First-principles data

Calculations on N₃Rb [#166] with DFT-r2SCAN yield a ρ of 2.252 g/cm3, a mean distance to the closest neighbouring atom of 1.639 Å, a lattice constant a of 4.423 Å, a lattice parameter c of 16.64 Å and an average Rb-site bond length (6 nearest neighbors) of 3.009 Å. Experimentally, N3Rb (tetragonal F5_2, I4/mcm) has a density of 2.787 g/cm³.
Calculations on HfO₂ [#154] with DFT-PBEsol (remark: doubtful) yield a ρ of 4.802 g/cm3 and a lattice parameter c of 6.722 Å. Experiment gives HfO2 (tetragonal, P42/nmc) a density of 10 g/cm³.
Calculations on MoVC2 [R-3m] with DFT-PBEsol yield a ρ of 7.506 g/cm3, a mean distance to the closest neighbouring atom of 2.096 Å, a lattice constant a of 2.989 Å, a lattice parameter c of 14.66 Å and an average Mo-site bond length (6 nearest neighbors) of 2.153 Å.
With DFT-PBEsol, we obtain for CuAu-I-type GaSb₀.₅As₀.₅ a ρ of 5.458 g/cm3, a mean distance to the closest neighbouring atom of 2.523 Å, an average distance from Sb to its 4 nearest neighbors of 2.612 Å and an average distance from As to its 4 nearest neighbors of 2.493 Å.
Calculations on B1 MgS with DFT-PBEsol yield a ρ of 2.693 g/cm3, a mean distance to the closest neighbouring atom of 2.590 Å, a lattice constant a of 5.180 Å and an average Mg-site bond length (6 nearest neighbors) of 2.590 Å. Experiment gives MgS (Fm-3m) a density of 2.66 g/cm³ (calculated from X-ray cell) and a = 5.19 Å (cF8).
With DFT-PBEsol, we obtain for half-Heusler ZrCoSb [F-43m] a ρ of 8.263 g/cm3, a mean distance to the closest neighbouring atom of 2.608 Å, a lattice constant a of 6.024 Å and an average Zr-site bond length (4 nearest neighbors) of 2.608 Å. When ZrCoSb (F-43m) is measured, a = 6.068 Å (half-Heusler).
Calculations on cubic BAs [F-43m] (-1.5% biaxial strain in the (001) plane) with DFT-PBEsol yield a ρ of 5.350 g/cm3, a mean distance to the closest neighbouring atom of 2.052 Å, a shortest bond length from As to its first coordination sphere of 2.052 Å, a longest As–X distance (X = first-shell neighbor) of 2.052 Å and a lattice strain Δd/d_0 of the (001) planes of 0.789 %. When unstrained BAs (zincblende, F-43m) is measured, the density is 5.22 g/cm³ (300 K).
Calculations on bcc Cr with DFT-PBEsol yield a ρ of 7.763 g/cm3, a mean distance to the closest neighbouring atom of 2.436 Å, a lattice constant a of 2.812 Å and an average Cr-site bond length (8 nearest neighbors) of 2.436 Å. Measurements on it find a density of 7.19 g/cm³ (bcc, 293 K) and a = 2.884 Å (bcc, X-ray diffraction).
Calculations on TaMo [Pm-3m] with DFT-PBEsol yield a ρ of 14.09 g/cm3, a mean distance to the closest neighbouring atom of 2.768 Å, a lattice constant a of 3.196 Å, an average distance from Mo to its 8 nearest neighbors of 2.768 Å and an average distance from Ta to its 8 nearest neighbors of 2.768 Å.
With DFT-PBEsol, we obtain for HfNbCN [P3m1] a ρ of 10.99 g/cm3, a mean distance to the closest neighbouring atom of 2.221 Å, a lattice constant a of 3.103 Å, a lattice parameter c of 5.389 Å and an average Nb-site bond length (6 nearest neighbors) of 2.219 Å.
With DFT-r2SCAN, we obtain for Ba2InVO6 [Fm-3m] a ρ of 6.647 g/cm3, a mean distance to the closest neighbouring atom of 2.118 Å, a lattice constant a of 8.123 Å and an average V-site bond length (6 nearest neighbors) of 1.894 Å.
With DFT-PBEsol, we obtain for GeLi₂N₂ [#139] a ρ of 2.650 g/cm3, a mean distance to the closest neighbouring atom of 1.841 Å, a lattice constant a of 3.723 Å, a lattice parameter c of 10.36 Å and an average Ge-site bond length (2 nearest neighbors) of 1.690 Å.